Calculated properties

DFT-PBEsol predicts that Hf3Co4Ge4 in Immm has a volume of 14.3 Å³/atom.
Experimentally, GeO2 (P3121) has a refractive index of 1.735 (quartz). HSE06+BSE predicts that α-quartz GeO2 in P3121 has a binding energy of the lowest direct exciton of 0.770 eV, an energy of the lowest bright exciton of 4.854 eV and a refractive index at 589 nm with excitons of 1.773.
DFT-HSE06 predicts that Al3NbO7 in Pnma has an energy of formation of -2.76 eV/atom.
As measured, EuPtGe3 (I4mm) has a = 4.475 Å (BaNiSn3-type tetragonal, powder XRD). DFT-PBEsol predicts that EuPtGe3 in I4mm has a density of 9.568 g/cm³, a mean distance to the nearest neighbour of 2.609 Å, a lattice constant a of 4.439 Å, a lattice constant c of 9.953 Å and a mean distance from the Pt site to its 5 nearest neighbours of 2.464 Å.
OFR2 gives Ni5Ag4 in I4/mmm a net moment of 0.28 μB/atom.